Simulation summary

PBE+D3(BJ) predicts that hexagonal WTiO<sub>4</sub> (P-6m2) has a density of 7.176 g/cm³, a mean distance to the nearest neighbour of 2.025 Å, a lattice constant a of 2.851 Å, a lattice constant c of 9.718 Å and a mean distance from the Ti site to its 6 nearest neighbours of 1.997 Å.

DFT (PBE) gives ilmenite-type lithium metaniobate (R-3) a density of 4.278 g/cm³, a mean distance to the nearest neighbour of 1.948 Å, a lattice constant a of 5.245 Å, a lattice constant c of 14.45 Å and a shortest distance from Nb to another atom of 1.893 Å. In the lab, it shows a = 5.212, c = 14.356 Å (powder, Powder X-ray Rietveld refinement). In the lab, LiNbO3 (R3c) shows a density of 4.7 g/cm³ (single crystal, Li-deficient).

DFT (PBEsol) gives tetragonal ordered Zr<sub>0.5</sub>Ti<sub>0.5</sub>S<sub>2</sub> (P-4m2) a density of 3.934 g/cm³, a mean distance to the nearest neighbour of 2.472 Å, a lattice constant a of 4.270 Å, a lattice constant c of 6.187 Å and a mean distance from the Zr site to its 4 nearest neighbours of 2.506 Å.

DFT (PBE) predicts that trigonal Ga<sub>2</sub>AlP<sub>3</sub> (P3m1) has a density of 3.439 g/cm³, a mean distance to the nearest neighbour of 2.382 Å, a lattice constant a of 3.894 Å, a lattice constant c of 9.534 Å and a mean distance from the P site to its 4 nearest neighbours of 2.384 Å.

DFT (PBEsol) predicts that monoclinic Li<sub>2</sub>GaInO<sub>4</sub> (C2/m) has a density of 5.483 g/cm³, a mean distance to the nearest neighbour of 2.045 Å, a lattice constant a of 9.902 Å, a lattice constant b of 3.023 Å, a lattice constant c of 5.366 Å and a β of the conventional cell of 98.20 °.

DFT (PBEsol) predicts that trigonal Pb<sub>2</sub>SnS<sub>3</sub> (P-3m1) has a density of 6.960 g/cm³, a mean distance to the nearest neighbour of 2.913 Å, a lattice constant a of 4.136 Å, a lattice constant c of 10.13 Å and a mean distance from the S site to its 6 nearest neighbours of 2.925 Å.

DFT (PBEsol) predicts that A15 Cr<sub>3</sub>Ge has a density of 8.182 g/cm³, a mean distance to the nearest neighbour of 2.330 Å, a lattice constant a of 4.527 Å and a shortest distance from Cr to another atom of 2.264 Å. In the lab, it shows a density of 7.28 g/cm³ (cubic) and a = 4.614 Å (β-W type).

rev-vdW-DF2 gives tetragonal MgSnO<sub>2</sub> (P4/nmm) a density of 4.889 g/cm³, a mean distance to the nearest neighbour of 2.065 Å, a lattice constant a of 3.889 Å, a lattice constant c of 7.859 Å and a mean distance from the Mg site to its 4 nearest neighbours of 2.001 Å.

DFT (PBE) predicts that orthorhombic TeSeMoO<sub>9</sub> (Amm2) has a density of 4.613 g/cm³, a mean distance to the nearest neighbour of 1.860 Å, a lattice constant a of 3.794 Å, a lattice constant b of 5.322 Å, a lattice constant c of 15.92 Å and a mean distance from the Se site to its 4 nearest neighbours of 1.813 Å.

DFT (PBE) gives face-centered cubic cobalt metal a density of 9.012 g/cm³, a mean distance to the nearest neighbour of 2.486 Å, a lattice constant a of 3.515 Å and a mean distance from the Co site to its 12 nearest neighbours of 2.486 Å. Experiment gives it a density of 8.72 g/cm³ (beta, fcc, x-ray) and a = 3.554 Å (fcc, powder, in Co-W compact annealed at 800 C, X-ray diffraction).

DFT (PBEsol) predicts that triclinic LuAgTa<sub>4</sub>O<sub>12</sub> (P-1) has a density of 8.234 g/cm³, a mean distance to the nearest neighbour of 1.914 Å, a lattice constant a of 5.330 Å, a lattice constant b of 6.941 Å, a lattice constant c of 7.595 Å and a mean distance from the Ta site to its 5 nearest neighbours of 1.969 Å.

DFT (PBE) predicts that cubic barium metastannate (Pm-3m) (-1% uniaxial strain along [001]) has a density of 6.925 g/cm³, a mean distance to the nearest neighbour of 2.257 Å, a shortest distance from Sn to its first shell of neighbours of 2.072 Å, a longest distance from Sn to its first shell of neighbours of 2.097 Å and a mean transverse strain of 0.232 %. Experimentally, unstrained BaSnO3 (Pm-3m) has a density of 7.24 g/cm³.

DFT (PBE) gives hexagonal NbC (niobium(IV) carbide) (P6<sub>3</sub>/mmc) a density of 6.596 g/cm³, a mean distance to the nearest neighbour of 2.138 Å, a lattice constant a of 3.704 Å, a lattice constant c of 4.447 Å and a mean distance from the C site to its 4 nearest neighbours of 2.160 Å. As measured, NbC (Fm-3m) has a density of 7780 kg/m³ (298 K).

DFT (PBEsol) predicts that tetragonal ZrOTe (P-4m2) has a density of 5.637 g/cm³, a mean distance to the nearest neighbour of 2.372 Å, a lattice constant a of 3.690 Å, a lattice constant c of 10.16 Å and a mean distance from the Te site to its 2 nearest neighbours of 2.739 Å.

DFT (PBE) predicts that AlB2-type titanium diboride has a density of 4.500 g/cm³, a mean distance to the nearest neighbour of 1.960 Å, a lattice constant a of 3.031 Å, a lattice constant c of 3.224 Å and a mean distance from the Ti site to its 12 nearest neighbours of 2.379 Å. Experiment gives it a density of 4520 kg/m³, or 4.52 g/cm³ (hexagonal) and a = 3.028 Å (hexagonal).

DFT (PBE) predicts that Zr2GeSiO8 (I-4) has a density of 5.475 g/cm³, a mean distance to the nearest neighbour of 1.796 Å, a lattice constant a of 4.838 Å, a lattice constant c of 10.66 Å and a mean distance from the Zr site to its 8 nearest neighbours of 2.226 Å.